Calculated properties

When delafossite LuAgO2 is calculated with r2SCAN+rVV10, the D_calc is 8.48 g/cm^3, the E_hull (compound itself excluded from the hull) is 10 meV per atom and the atomization energy per atom is 5.86 eV/atom.
When an α-LiAlO2(10-14) slab is calculated with r2SCAN meta-GGA, the surface energy is 1.12 J/m2.
We ran r2SCAN on CuInS2 containing 10^19.5 Be atoms/cm³, grown at 950 °C, anion richness 1 (0 = anion-poor, 1 = anion-rich) and copper share 1 and found that its log₁₀ of the free-hole density n_h in cm⁻³ is 21.03, its log₁₀ of the charge carried by compensating defects in e per cm³ is 18.22 and its thermodynamic supersaturation is -0.255 eV.
When cubic pyrochlore Cd2Nb2O7 (ion: Mn4+) is calculated with a hybrid's calculation of manganese's light (HSE06 ΔSCF on r2SCAN+U's structure, scaled to measurement), the spectral position of the Mn(IV) ²E line is 1.77 eV.
When LaN (R3m) is calculated with HSE06 hybrid DFT, the net magnetization is 0.00 μB per atom.
When GaAs doped to 10^19.8 cm⁻³ with beryllium and grown at 800 °C with the anion chemical potential a fraction 0.55 of the way from the anion-poor to the anion-rich limit is calculated with HSE (33% exact exchange) defect energies in mass action (remark: in holes, at the solubility limit), the base-10 logarithm of the doping limit per cm³ is 20.03.
We ran DFT (PBEsol) on a 2-µm-thick GaP layer doped at 1 × 10¹⁵ cm⁻³ and found that its excess energy over the binary phases is 0.0 meV per atom.
When InPS4 (I-4) is measured, the band gap is 3.44 eV. We ran HSE06 hybrid DFT on InPS4 (I-4) and found that its calculated minimum vertical gap between the valence and conduction bands is 3.60 eV.